Calculated properties

C6H8O4 [P1], at 2 GPa; r²SCAN+D3(BJ); calculated band gap: 3.33 eV
Sr2TiPbO6 [R3], on the lattice of Sr2ZrPbO6; GW (G₀W₀@r²SCAN); calculated band gap: 2.61 eV
CS2 [Pa-3], +1.6% biaxial strain in the (001) plane; SOGGA11-X; calculated band gap: 6.06 eV
Pd3Au2Sn3 [R-3m]; r2SCAN; calculated band gap: 0.00 eV
triclinic C$_{16}$H$_{15}$ [P$\bar{1}$, No. 2], at 1 GPa; non-SCC DFTB+LJ (tight binding); calculated band gap: 0.67 eV
monoclinic ordered Ga$_{0.5}$Al$_{0.5}$N [Cm, No. 8], under biaxial strain of -1.6% in the (001) plane; HSE06@PBE; calculated band gap: 4.41 eV
rhombohedral Al4 As4 In1 Sb1 [R3m, No. 160], under biaxial strain of +1% in the (0001) plane; HSE06; calculated band gap: 1.28 eV
trigonal Ge1 O12 Sn1 W2 Zn2 [P$\bar{3}$, No. 147]; evGW0@r²SCAN; calculated band gap: 4.10 eV
MnTiF6 [Fm-3m], -1.5% biaxial strain in the (111) plane; DD-r²SCANH; calculated band gap: 5.68 eV
trigonal Pt2 Se10 Sn3 [P$\bar{3}$m1, No. 164]; LDA; calculated band gap: 0.00 eV
tetragonal Co1 Mg1 Mn1 Pt1 [P$\bar{4}$2m, No. 111], under biaxial strain of +1% in the (100) plane; r²SCAN+rVV10; calculated band gap: 0.00 eV
CdSiP2 [I-42d], -1.5% biaxial strain in the (001) plane; r2SCAN; calculated band gap: 1.76 eV; vs experiment: unstrained CdSiP2 (I-42d): band gap = 2.2 eV